Computed values

PdGaAl (F-43m) by r²SCAN → electronic density of states near the Fermi level (within about 0.2 eV) 0.358 states/eV per atom, ⟨vF⟩ 11.46 10⁵ m/s, free-carrier plasma energy averaged over all directions 8.706 eV, product of resistivity and electron mean free path, averaged over directions 7.834 10⁻¹⁶ Ω m²
Pb2Y (Cmcm), biaxial ε∥ = -1.5%, (100) plane by HSE → electronic density of states near the Fermi level (within about 0.2 eV) 0.449 states/eV per atom
SSe3TiW (P3m1) by SCAN → electronic density of states near the Fermi level (within about 0.2 eV) 0.318 states/eV per atom
Ni3Sn-type MoRh3 by DFT-LDA → electronic density of states near the Fermi level (within about 0.2 eV) 0.773 states/eV per atom
LaSc3 (P-6m2) by r2SCAN+SOC → electronic density of states near the Fermi level (within about 0.2 eV) 1.579 states/eV per atom, ⟨vF⟩ 2.167 10⁵ m/s
GaIrRhSc (F-43m) by WC → electronic density of states near the Fermi level (within about 0.2 eV) 0.165 states/eV per atom, ⟨vF⟩ 4.563 10⁵ m/s
BaSr4 (R-3m) by DFT-LDA → electronic density of states near the Fermi level (within about 0.2 eV) 1.145 states/eV per atom
CoCuIn3 (P3m1), +3% biaxial (11-20) strain at constant perpendicular cell length by GGA-PBEsol → electronic density of states near the Fermi level (within about 0.2 eV) 0.399 states/eV per atom, free-carrier plasma energy averaged over all directions 4.079 eV, product of resistivity and electron mean free path, averaged over directions 17.37 10⁻¹⁶ Ω m², E(ε) − E(0) 21.77 meV/atom, average in-plane stress (σxx + σyy)/2 (tensile > 0) 5.999 GPa
BaInLiPd (R3m) by HSE → electronic density of states near the Fermi level (within about 0.2 eV) 0.709 states/eV per atom, ⟨vF⟩ 4.362 10⁵ m/s
Rh4Co (I4/m) by HSE → electronic density of states near the Fermi level (within about 0.2 eV) 0.697 states/eV per atom, spin polarization around the Fermi energy 4.28 %, highest spin moment of any atom 2.539 μ_B
TiRhCu (C2/c), +1.5% biaxial strain in the (010) plane by AM05 → electronic density of states near the Fermi level (within about 0.2 eV) 0.526 states/eV per atom
Zr2InN (P63/mmc), +0.75% uniaxial strain along [0001] by r2SCAN+SOC → electronic density of states near the Fermi level (within about 0.2 eV) 0.400 states/eV per atom, E(ε) − E(0) 0.553 meV/atom, longitudinal stress in uniaxial tension (+) or compression (−) 1.319 GPa
CuInSc2 (P4/mmm) by r²SCAN → electronic density of states near the Fermi level (within about 0.2 eV) 0.658 states/eV per atom, ⟨vF⟩ 3.744 10⁵ m/s, free-carrier plasma energy averaged over all directions 4.037 eV, free-carrier plasma energy in the ab plane 4.265 eV, Drude plasma energy ħω_p along the c axis 3.537 eV, product of resistivity and electron mean free path, averaged over directions 13.78 10⁻¹⁶ Ω m²
BaSnSr (P4/nmm), at the lattice parameters of BaCaSn by optB88-vdW → electronic density of states near the Fermi level (within about 0.2 eV) 0.057 states/eV per atom
O5RuW (Amm2) by HISS+SOC → electronic density of states near the Fermi level (within about 0.2 eV) 0.167 states/eV per atom
Ba2ScRuO6 (Fm-3m) by GGA-PBEsol (remark: not the ground state) → electronic density of states near the Fermi level (within about 0.2 eV) 0.288 states/eV per atom, spin polarization around the Fermi energy 43.07 %, highest spin moment of any atom 1.463 μ_B [measured: ordered moment = 2.04 μB (for Ru, 3 K, neutron powder diffraction)]
Al3VZr2 (R-3m), under uniaxial strain of +1.2% in the [0001] direction by HSE12s → electronic density of states near the Fermi level (within about 0.2 eV) 0.415 states/eV per atom, spin polarization around the Fermi energy 23.02 %, highest spin moment of any atom 2.297 μ_B, E(ε) − E(0) 1.731 meV/atom, longitudinal stress in uniaxial tension (+) or compression (−) 2.434 GPa
InO2SeZr4 (P-6m2) by vdW-DF3-opt1 → electronic density of states near the Fermi level (within about 0.2 eV) 0.624 states/eV per atom
Al2CuMn (P4/mmm) by LDA+SOC → electronic density of states near the Fermi level (within about 0.2 eV) 0.515 states/eV per atom, highest spin moment of any atom 2.042 μ_B, largest single-atom μ_orb (magnitude) 0.020 μ_B
BiGa3S2Te4 (R3m) by r2SCAN+D3(BJ) → electronic density of states near the Fermi level (within about 0.2 eV) 0.262 states/eV per atom
LuNi2Si2 (I4/mmm) by HSEsol → electronic density of states near the Fermi level (within about 0.2 eV) 0.400 states/eV per atom
AuV (P2_1/m) by r2SCAN+SOC → electronic density of states near the Fermi level (within about 0.2 eV) 0.877 states/eV per atom, ⟨vF⟩ 3.341 10⁵ m/s
GaNSc2Y (P4/mmm) by WC → electronic density of states near the Fermi level (within about 0.2 eV) 0.442 states/eV per atom
Co3TaTi4 (P4/mmm), under uniaxial strain of -0.8% in the [110] direction by r2SCAN+rVV10 → electronic density of states near the Fermi level (within about 0.2 eV) 0.988 states/eV per atom, E(ε) − E(0) 0.483 meV/atom, longitudinal stress in uniaxial tension (+) or compression (−) -1.139 GPa
CGe3Si6 (R3m) by HSE → electronic density of states near the Fermi level (within about 0.2 eV) 0.026 states/eV per atom
GaTa (Cmmm) by OFR2 (remark: doubtful) → electronic density of states near the Fermi level (within about 0.2 eV) 0.362 states/eV per atom
GeIrSiTi (P4mm) by HSE → electronic density of states near the Fermi level (within about 0.2 eV) 0.408 states/eV per atom, ⟨vF⟩ 4.943 10⁵ m/s
Si4C3Ge (P-43m), +3% biaxial strain in the (001) plane, other dimensions held by PBEsol+D3(BJ) (remark: doubtful: the k-mesh, or the interpolation on it, may be too coarse) → electronic density of states near the Fermi level (within about 0.2 eV) 0.138 states/eV per atom
B2PSb (C2/m) by HSE12s → electronic density of states near the Fermi level (within about 0.2 eV) 0.338 states/eV per atom, ⟨vF⟩ 11.23 10⁵ m/s
InSnZr2 (P4/mmm) by HSE → electronic density of states near the Fermi level (within about 0.2 eV) 0.431 states/eV per atom, ⟨vF⟩ 5.997 10⁵ m/s, G_Hill 31.90 GPa, Young's modulus (Voigt–Reuss–Hill average) 86.64 GPa, single-crystal elastic constant C11 183.2 GPa, single-crystal elastic constant C12 45.79 GPa
BaGeSb (P-6m2) by WC (remark: doubtful) → electronic density of states near the Fermi level (within about 0.2 eV) 0.481 states/eV per atom, ⟨vF⟩ 6.194 10⁵ m/s
CdLaYZn (P4mm) by r²SCAN → electronic density of states near the Fermi level (within about 0.2 eV) 1.026 states/eV per atom, ⟨vF⟩ 2.301 10⁵ m/s, free-carrier plasma energy averaged over all directions 2.938 eV, free-carrier plasma energy in the ab plane 2.931 eV, Drude plasma energy ħω_p along the c axis 2.952 eV, product of resistivity and electron mean free path, averaged over directions 17.96 10⁻¹⁶ Ω m²